{"formula": "HfZrMo4", "sg": "No. 216", "case": "at 5 GPa", "xc": "PBEsol", "lowest optical phonon frequency at Γ (imaginary shown as negative) [cm^-1]": 144.4}
{"formula": "Zr2Fe3Ge", "sg": "P63/mmc", "xc": "LDA", "magnetic moment per atom [μB/atom]": 0.58}
{"formula": "LaBiTi2O6", "sg": "R32", "case": "at 7.5 GPa", "xc": "LAK", "DOS near EF (about ±0.2 eV) [states/eV per atom]": 0.362}
{"formula": "PbHgS2", "sg": "No. 160", "case": "at 1.5 GPa", "xc": "r2SCAN+D3(BJ)", "volume strain εV [%]": -2.162}
{"formula": "Al4NPAs2", "sg": "Cm", "case": "-1.5% biaxial strain in the (001) plane", "xc": "r²SCAN", "ΔE vs. the undeformed cell [meV atom⁻¹]": 4.476, "direction-averaged in-plane stress σip (positive for tension) [GPa]": -2.561}
{"formula": "wurtzite AlSb", "xc": "LDA", "single-crystal elastic constant C33 [GPa]": 117.1, "single-crystal elastic constant C44 [GPa]": 23.69}
{"formula": "VBrCl", "sg": "No. 8", "case": "under uniaxial strain of -0.5% in the [100] direction", "xc": "PBE+D3(BJ)", "maximum site-projected spin moment [Bohr magnetons]": 2.318, "ΔE vs. the undeformed cell [meV atom⁻¹]": 0.090, "axial stress under uniaxial loading (tensile positive) [GPa]": -0.261}
{"formula": "In3P2Sb", "sg": "P3m1", "xc": "PET-OMat-S (machine-learned potential)", "single-crystal elastic constant C44 [GPa]": 22.84, "Hill-averaged Poisson ratio": 0.281, "theoretical Vickers hardness (Hv, empirical model) [GPa]": 3.630, "polycrystalline longitudinal elastic wave velocity vl [km/s]": 3.998, "aggregate shear-wave velocity VS [km/s]": 2.207, "elastic Debye temperature θD [K]": 236.7}
{"formula": "GaTe", "case": "two-dimensional crystal, +1.2% in-plane biaxial strain", "xc": "LDA", "computed band-gap energy [eV]": 1.46}
{"formula": "TiNbRu2", "sg": "No. 225", "case": "at 10 GPa", "xc": "PBEsol", "remark": "doubtful", "DOS near EF (about ±0.2 eV) [states/eV per atom]": 0.772}
{"formula": "RbKRhF6", "sg": "No. 216", "xc": "PBEsol", "DOS near EF (about ±0.2 eV) [states/eV per atom]": 0.801, "spin polarisation near the Fermi level [%]": -99.38, "maximum site-projected spin moment [Bohr magnetons]": 0.684}
{"formula": "Cd2SSe", "sg": "No. 156", "case": "under uniaxial strain of -0.75% in the [0001] direction", "xc": "PBE", "lowest optical phonon frequency at Γ (imaginary shown as negative) [cm^-1]": 35.00}
{"formula": "Nb4TaN5", "sg": "No. 166", "xc": "PET-OMat-S (machine-learned potential)", "Voigt–Reuss–Hill shear modulus [GPa]": 72.35, "Hill-averaged Young's modulus [GPa]": 199.5, "single-crystal elastic constant C11 [GPa]": 372.6, "single-crystal elastic constant C12 [GPa]": 206.2, "single-crystal elastic constant C13 [GPa]": 251.3, "single-crystal elastic constant C33 [GPa]": 308.6}
{"formula": "CdZnSSe", "sg": "R3m", "expt.": "Cd0.5Zn0.5S0.5Se0.5 (wurtzite, P63mc): band gap = 2.43 eV (film, 300 K, optical transmission)", "xc": "HSE06", "computed direct gap Eg,dir [eV]": 2.383}
{"formula": "CSi3", "sg": "No. 156", "xc": "GFN1-xTB (tight binding)", "cell volume per atom [A^3/atom]": 16.3}
{"formula": "Ga7AlP3As5", "sg": "No. 8", "xc": "HSE06@PBE", "computed direct gap Eg,dir [eV]": 1.500}
{"formula": "InGaAlP3", "sg": "No. 156", "case": "+2% biaxial strain in (0001), no Poisson relaxation", "xc": "PBEsol", "remark": "without LO-TO splitting", "highest optical phonon frequency at Γ [cm^-1]": 421}
{"formula": "NiPS3", "sg": "No. 12", "xc": "r2SCAN+rVV10", "remark": "doubtful", "conduction-band effective mass [mₑ]": 1.76}
{"formula": "Pt3SSe5", "case": "two-dimensional crystal", "xc": "PBE", "remark": "doubtful", "hole conductivity effective mass (directional harmonic mean) [mₑ]": 0.828}
{"formula": "CuAu-ordered CuInTe2", "sg": "P-4m2", "expt.": "CuInTe2 (I-42d): band gap = 1.06 eV", "xc": "PBEsol", "computed band-gap energy [eV]": 0.00}
{"formula": "PdCo2RuGe2", "sg": "P-6m2", "xc": "LAK", "DOS near EF (about ±0.2 eV) [states/eV per atom]": 1.009, "spin polarisation near the Fermi level [%]": -63.25, "maximum site-projected spin moment [Bohr magnetons]": 1.966}
{"formula": "HfZrCl8", "sg": "P2", "case": "at 2 GPa", "xc": "PBE+D3(BJ)", "cell volume per atom [A^3/atom]": 24.5}
{"formula": "Li4CuAsF3", "sg": "No. 191", "case": "[0001]–[11-20] shear strain: +3.6%", "xc": "PBEsol", "computed band-gap energy [eV]": 0.00}
{"formula": "NaCaNbBiO6", "sg": "No. 216", "xc": "MACE-MPA-0 (machine-learned potential)", "remark": "without LO-TO splitting", "highest optical phonon frequency at Γ [cm^-1]": 799}